We ran r2SCAN+rVV10 on ordered CaTe0.25S0.75 in P21/m, No. 11 and found that its magnetic moment is 0.00 μB per atom.
When tau-Ni21B6Sb2 is calculated with r²SCAN, the magnetic moment is 0.05 μB per atom.
When MnCoB2 in Amm2, No. 38 is calculated with r²SCAN, the magnetic moment is 0.88 μB per atom. As measured, Co0.5Mn0.5B (alloy, Pnma) has a saturation moment per atom of 0.4245 μB (VSM).
We ran r²SCAN on SnTaS4 in P3m1, No. 156 and found that its magnetic moment is 0.00 μB per atom.
We ran r²SCAN on ordered In0.5Al0.5BO3 in C2, No. 5 and found that its magnetic moment is 0.00 μB per atom.
When Ni6GeSi2 in P-62m, No. 189 is calculated with r²SCAN, the magnetic moment is 0.00 μB per atom.
We ran r²SCAN on BaLaGe2 in Pmmn, No. 59 and found that its magnetic moment is 0.12 μB per atom.
We ran r²SCAN on Pd5Au4In in Cmmm and found that its magnetic moment is 0.00 μB per atom.
When Ag8Ru8O27 in P1 is calculated with r²SCAN (remark: the magnetic order is undecided), the magnetic moment is 0.09 μB per atom.
When Ra2BaLaPd4 in P21/m is calculated with r²SCAN, the magnetic moment is 0.00 μB per atom.
We ran r²SCAN on CaNi3Rh2 in P6/mmm, No. 191 and found that its magnetic moment is 0.64 μB per atom.
When ThZrO4 in Fd-3m, No. 227 is calculated with r²SCAN, the magnetic moment is 0.00 μB per atom.
When Ca4Sb6O19 in I23 is calculated with r²SCAN, the magnetic moment is 0.00 μB per atom.
We ran PBEsol on Ti3Mo2B4C4 in R-3m and found that its magnetic moment is 0.00 μB per atom.
When HfV26N27 in P-6m2 is calculated with r²SCAN, the magnetic moment is 0.00 μB per atom.
When Hf2Zr7InC8Sb in R3m is calculated with r²SCAN, the magnetic moment is 0.00 μB per atom.
When ordered RhIn0.5Al0.5 in P4/mmm, No. 123 is calculated with r²SCAN, the magnetic moment is 0.00 μB per atom.
When CsRbInGaO4 in I-4 is calculated with HSE06, the magnetic moment is 0.00 μB per atom.
We ran r²SCAN on Sr12Al14O32Te in I-4 and found that its magnetic moment is 0.00 μB per atom.
When MoPt3 in I4/mmm, No. 139 is calculated with r²SCAN, the magnetic moment is 0.12 μB per atom.
We ran r²SCAN on TaW2N3 in P3121, No. 152 and found that its magnetic moment is 0.00 μB per atom.
We ran r²SCAN on Ta4InB4 in Immm, No. 71 and found that its magnetic moment is 0.00 μB per atom.
When Rh2ZnGe in Fm-3m is calculated with r²SCAN, the magnetic moment is 0.00 μB per atom.
When BaB2C2 in P4/mbm, No. 127 is calculated with PBEsol, the magnetic moment is 0.00 μB per atom.
When MgSb8 in R-3, No. 148 is calculated with r2SCAN+rVV10, the magnetic moment is 0.00 μB per atom.
We ran r2SCAN+U on α-Co2P2O7 in P21/c, No. 14 and found that its magnetic moment is 0.00 μB per atom.
We ran r²SCAN on PtHg2Bi in Cmce, No. 64 and found that its magnetic moment is 0.00 μB per atom.
When AgV2O6 in Pbcn is calculated with r2SCAN+U, the magnetic moment is 0.00 μB per atom.
We ran r2SCAN+U on RbNiO2 in C2/m, No. 12 (remark: the magnetic order is undecided) and found that its magnetic moment is 0.25 μB per atom.
We ran r²SCAN on potassium beta-gallate (KGa11O17) and found that its magnetic moment is 0.00 μB per atom.
We ran r²SCAN on Cs2Li2HfS4 in P42/mcm, No. 132 and found that its magnetic moment is 0.00 μB per atom.
We ran r2SCAN+rVV10 on Hg3BeTe4 in P-43m and found that its magnetic moment is 0.00 μB per atom.